DFT results

With HISS, we obtain for the (010) surface of RhAsS (Pca21) (11.5 Å film) (remark: doubtful: it includes the strain energy of another functional's geometry) a surface energy of 1.7 J/m2.

With r²SCAN+rVV10, we obtain for Se substituting for Ti in tetragonal SrTiO3 (I4/mcm) (1 in 8) a theoretical widest gap near the Fermi level of 1.153 eV and a theoretical gap between filled and empty levels of 1.153 eV. As measured, SrTiO3 (perovskite, I4/mcm) has a band gap of 3.25 eV (single crystal, 8 K, time-gated photoluminescence).

With DFT (r2SCAN), we obtain for Cd substituting for Pd (next to 3 Ni and 9 Pd) in Pd5Ni (R32) (1 in 20) a density of states within about 0.4 eV of the Fermi level of 1.133 states/eV per atom, a spin polarisation near the Fermi level of -38.02 %, a net spin moment of the cell of 8.955 μB and a largest spin moment on one atom of 1.234 μB.

Calculations on substitutional B on the C site (B_C) (site 2 of 3) in Ti4W4C5 (R3m, no. 160) (on 1 of 10 sublattice sites) with hybrid DFT (HSE06) yield a substitution energy of 0.3 eV.

Calculations on substitutional Hg on the Al site (Hg_Al) (next to 10 Al) in LaMnAl11 (P-1, no. 2) (on 1 of 22 sublattice sites) with hybrid DFT (HSE06) yield a density of states within about 0.4 eV of the Fermi level of 0.360 states/eV per atom.

Calculations on substitutional Al on the Cd site (Al_Cd) in ordered Cd0.25Zn0.75Te (R3m, no. 160) (on 1 of 4 sublattice sites) with optB88-vdW yield a theoretical widest gap near the Fermi level of 0.985 eV and a theoretical gap between filled and empty levels of 0.000 eV.

With HISS, we obtain for a (100) slab of TaGa2Al (thickness ≈ 11 Å, indexed as {110} in the underlying tetragonal cell, Cd substituted for the outermost Al) a theoretical band gap of 0.0 eV.

Calculations on Cr3Pt3Au2 (Cmmm, no. 65) with PBEsol+DMFT (remark: not the ground state) yield a largest lasting moment of a d shell in the paramagnet of 4.112 μB and a largest instantaneous moment of a d shell of 4.233 μB.

Calculations on substitutional Ni on the Zr site (Ni_Zr) in Zr2Si (I4/mcm, no. 140) (on 1 of 16 sublattice sites) with DFT (r2SCAN) yield a density of states within about 0.4 eV of the Fermi level of 0.627 states/eV per atom.

Calculations on the (100) surface of AuCu2Zn (I-4m2) (5.6 Å film) with MACE-MPA-0 (machine-learned potential) yield a surface energy of 1.1 J/m2.

Calculations on Sb substituting for Bi in CaCuBi (P63mc) (1 in 8) with DFT (PBEsol) yield a density of states within about 0.4 eV of the Fermi level of 0.115 states/eV per atom.

Calculations on the (101) surface of Nb2Co2In (P4/mbm) (4.2 Å film) with DFT (r2SCAN) yield a mean distance to the nearest neighbour of 2.342 Å, a distance between the film's outermost nuclei of 3.377 Å and a shortest distance between two atoms of 2.199 Å.

With MACE-MPA-0 (machine-learned potential), we obtain for a neutral Ca vacancy (V_Ca) (8-fold site) in Ca2PtGe2 (C2/m, no. 12) (30-atom cell, chemical potentials of the pure elements) a formation energy of 2.6 eV.

Calculations on substitutional P on the Si site (P_Si) (site 4 of 5) in Sn7Si5 (Pm, no. 6) (on 1 of 10 sublattice sites) with SCAN+rVV10 yield a theoretical gap between filled and empty levels of 0.000 eV.

With hybrid DFT (HSE06), we obtain for BaSrGeAs2 (P2_1, no. 4) (remark: doubtful: it includes the strain energy of another functional's geometry) an energy of mixing from Ba2GeAs2 and Sr2GeAs2 in the P21/c structure of 6.228 meV/atom.

With PET-MAD-S 1.6 (machine-learned potential), we obtain for Ti4MoN4 (I4/m, no. 87) a formation energy of -1.7 eV/atom.

With PET-OMat-S (machine-learned potential), we obtain for the (010) Sc4AsTe4 surface (C2/m, no. 12) (8.0 Å thick film) a surface energy of 0.7 J/m2.

With DFT (PBEsol), we obtain for substitutional Sb on the Nb site (Sb_Nb) (3-fold site) in LiBa5Nb4O15 (R-3m, no. 166) (on 1 of 4 sublattice sites) a density of states within about 0.4 eV of the Fermi level of 0.150 states/eV per atom.

With HSEsol, we obtain for LaYNi4Ga2 (P-6m2, no. 187) a density of states within about 0.4 eV of the Fermi level of 0.479 states/eV per atom.

Calculations on the (110) surface of Zr3Ni2Si4 (C2/m) (10.8 Å film) with DFT (r2SCAN) yield a surface energy of 1.9 J/m2.

With hybrid DFT (HSE06), we obtain for substitutional Te on the S site (Te_S) (site 1 of 3) in Cu2ZnSnS4 (Pmn2_1, no. 31) (on 1 of 16 sublattice sites) (remark: doubtful: it includes the strain energy of another functional's geometry) a substitution energy of 0.9 eV.

With hybrid DFT (HSE06), we obtain for the (11-20) MgYCuP2 surface (P3m1, no. 156) (16.0 Å thick film) a surface energy of 1.1 J/m2.

Calculations on Sc4Sb2PS (Cmmm) with DFT (PBEsol) yield a volume of 21 Å³/atom.

With DFT (r2SCAN), we obtain for a neutral Ge antisite on the Pd site (Ge_Pd) in Sc2Pd2Ge3 (P2_1/m, no. 11) (28-atom supercell) a mean outward shift of the defect site's first shell of neighbours of 0.022 Å and a largest shift of a host atom of 0.297 Å.

With DFT (r2SCAN), we obtain for substitutional Zn on the Al site (Zn_Al) in Co2AlSi2 (P-3m1, no. 164) (on 1 of 9 sublattice sites) a density of states within about 0.4 eV of the Fermi level of 0.353 states/eV per atom.

Calculations on the (11-20) GdTlSe2 surface (R-3m, no. 166) (4.1 Å thick film) with hybrid DFT (HSE06) yield a theoretical band gap of 2.8 eV.

With optB88-vdW, we obtain for the (100) surface of Zn2VO4 (C2/m) (15.2 Å film) (remark: doubtful: it includes the strain energy of another functional's geometry) a surface energy of 0.8 J/m2.

Calculations on substitutional Si on the Ga site (Si_Ga) in Ba2Au6ZnGa (R-3m, no. 166) (on 1 of 4 sublattice sites) with optB88-vdW yield a density of states within about 0.4 eV of the Fermi level of 0.393 states/eV per atom.

With r²SCAN+SOC, we obtain for Mg2PtPd (Cmmm) a density of states within about 0.4 eV of the Fermi level of 0.232 states/eV per atom.

With DFT (r2SCAN), we obtain for substitutional Co on the Fe site (Co_Fe) in MnFeSi2 (P4/mmm, no. 123) (on 1 of 8 sublattice sites) a lattice constant a of 3.885 Å, a lattice constant c of 2.738 Å, a mean distance from the doped site to its 8 nearest neighbours of 2.397 Å and a change in volume per atom of 0.001 %.

With DFT (r2SCAN), we obtain for substitutional Fe on the Ni site (Fe_Ni) in Mg3NiO4 (Pm-3m, no. 221) (on 1 of 8 sublattice sites) a lattice constant a of 4.194 Å and a change in volume per atom of 0.385 %.

Calculations on a (0001) film of Ca (about 13 Å thick, with Sr for the outermost Ca) with HISS+SOC yield a density of states within about 0.2 eV of the Fermi level of 0.865 states/eV per atom.